Simulation summary

Experimentally, Mg0.25Zn0.75O (alloy, wurtzite, P63mc) has a band gap of 3.8 eV (film, 300 K, optical absorption). When monoclinic ordered Mg0.25Zn0.75O [Pm, monoclinic] (at p = 8 GPa) is calculated with HSE06@PBE, the calculated band gap is 3.17 eV.
When HfO2 (P21/c) is measured, the volume is 11.53 Å³/atom (diffraction). We ran r2SCAN on rutile hafnium(IV) oxide and found that its atomic volume is 12.6 A^3/atom.
We ran r2SCAN on cubic CdMoTa2 [Fm-3m, cubic] and found that its atomic volume is 17.7 A^3/atom.
We ran PBEsol on CsKS [F-43m] and found that its static relative permittivity is 7.2.